Simulation summary

With HSE06@PBE, we obtain for InAl₂N₃ [Cm] (under biaxial strain of +1.6% in the (100) plane) a calculated band gap of 2.75 eV. With PW91, we obtain for HfZrTi2N4 [Cmmm] (+3% biaxial strain in the (001) plane) a volume of 11.4 Å³ per atom. With MACE-MPA-0 (machine-learned potential), we obtain for half-Heusler ScNiSb a formation energy of -0.91 eV per atom. With PBE, we obtain for MnNiO₂ [Fd3̄m] (remark: not the ground state) a density of 5.972 g/cm³, a mean distance to the nearest neighbour of 2.156 Å, a lattice constant a of 8.653 Å and a mean distance from the Mn site to its 6 nearest neighbours of 2.179 Å. With PBE, we obtain for Li2Ni3NbO8 [P63mc] (-4.5% biaxial strain in the (0001) plane) a largest spin moment on one atom of 0.704 μB, an energy relative to the unstrained cell of 35.42 meV/atom and a mean in-plane stress, positive in tension of -13.10 GPa. Calculations on cubic AlN [F4̄3m] with PBE yield a static dielectric constant of 8.5. Measurements on AlN (F-43m) find a static permittivity of 8.07 (film, from the ellipsometric dielectric function). Calculations on RuCo [Pm3̄m] with PBEsol yield a mean Fermi velocity of 3.170 10⁵ m/s, a spin polarisation near the Fermi level of -52.12 %, a largest spin moment on one atom of 1.300 μB and an energy relative to the CuPt type structure of 158.8 meV/atom. Calculations on In₅Sc₃N₈ [P222] with SevenNet-l3i5 (machine-learned potential) yield a lowest optical phonon at the zone centre (negative if imaginary) of 90.17 cm⁻¹. Calculations on Li2TaNbO6 [R3] (+4.5% shear strain between [1-100] and [11-20]) with PBEsol yield a calculated band gap of 3.39 eV. Calculations on CdZnTe₂ [Pmn2₁] (under biaxial strain of -1% in the (001) plane) with PBE yield a volume of 32.3 Å³ per atom. Calculations on CSi7 [R3m] with GFN1-xTB (tight binding) yield a volume of 19.3 Å³ per atom. With SevenNet-l3i5+D3(BJ) (machine-learned potential), we obtain for KAgN₂O₄ [Cm] a volume of 16.6 Å³ per atom. With PBE, we obtain for Ca₂CdZn₂O₅ [R3m] a density of 4.318 g/cm³, a mean distance to the nearest neighbour of 2.093 Å, a lattice constant a of 3.528 Å, a lattice constant c of 43.17 Å and a mean distance from the Ca site to its 4 nearest neighbours of 2.212 Å. With PBE, we obtain for Cd3ZnTe4 [P-43m] a lowest optical phonon at the zone centre (negative if imaginary) of 35.55 cm⁻¹. Calculations on L12 Ni₃Mn (under biaxial strain of -0.5% in the (111) plane) with MEAM (force field) yield an energy relative to the unstrained cell of 0.589 meV/atom and a mean in-plane stress, positive in tension of -1.692 GPa. Calculations on Cr₃Se₄ [C2/m] (FM) with LDA yield a magnetic moment of 1.30 μB per atom.